formula & space group & case & functional & remark & result & observed \\
\hline
Al8C3Si3 & Cm & -2% biaxial strain in the (001) plane & PET-OMat-S (machine-learned potential) & - & cell volume per atom 16 Å3/atom & - \\
VWTa₄C₆ & P3m1, No. 156 & -1.2% (0001) biaxial strain & DFT-PBE & - & εzz (z normal to the (0001) plane) 0.929 % & - \\
ordered InGa₀.₅Al₁.₅PN₂ & P1, No. 1 & +1.2% (001) biaxial strain & DFT-PBE & - & maximum first-shell Ga–neighbour separation r_max 2.309 Å; εzz (z normal to the (001) plane) -0.840 % & - \\
ferroelectric lithium metatantalate & R3c, No. 161 & - & GLLB-SC & doubtful & electron effective mass m* 1.27 m₀ & - \\
GaPtCu₆ & P4/mmm, No. 123 & - & MACE-MPA-0 (machine-learned potential) & - & cell volume per atom 13 Å3/atom & - \\
ordered In₀.₂Ga₀.₈As & I4̄m2, No. 119 & - & GFN1-xTB (tight binding) & - & cell volume per atom 24 Å3/atom & - \\
ordered Si₀.₅Sn₀.₅ & R3̄m, No. 166 & - & DFT-PBE & - & incompressibility 55 GPa & - \\
Ti₂RuBiO₆ & R3, No. 146 & - & SevenNet-l3i5 (machine-learned potential) & - & incompressibility 151 GPa & - \\
HfZr2TiN4 & Pmm2 & - & DFT (r2SCAN) & - & maximum first-shell Ti–neighbour separation r_max 2.252 Å & - \\
K2Se3 & Cmc21 & -3% biaxial strain in the (010) plane & DFT-PBE & - & cell volume per atom 30 Å3/atom & unstrained K2Se3 (Cmc21): volume 30.89 Å³/atom (diffraction) \\
L12 AgPt₃ & Pm3̄m, No. 221 & +1% (110) biaxial strain & WC & - & density of electronic states g(E) within roughly 0.2 eV on either side of the Fermi level 0.887 states/eV per atom & - \\
TiSi₂O₆ & C222, No. 21 & pressure: 12 GPa & DFT-PBE & doubtful & hole effective mass mh* harmonically averaged over directions 2.267 m₀ & - \\
VPbGe₂ & P3m1, No. 156 & - & PET-OMat-S (machine-learned potential) & without LO-TO splitting & maximum zone-center phonon frequency (no LO-TO splitting) 270 cm-1 & - \\
IrPtSi2 & P21/m & +1.5% biaxial strain in the (100) plane, other dimensions held & DFT-PBEsol & - & average nearest-neighbor distance 2.423 Å; shortest Ir–neighbor distance in the first coordination shell 2.405 Å; maximum first-shell Ir–neighbour separation r_max 3.054 Å & - \\
Sn₂Au₂PdSb & P4̄m2, No. 115 & - & PET-MAD-S 1.6 (machine-learned potential) & - & softest optical mode frequency at q = 0 (negative if unstable) -31.30 cm-1 & - \\
Ga₃P₂Sb & Imm2, No. 44 & - & PBE+D3(BJ) & - & heat of formation -0.3 eV atom⁻¹ & - \\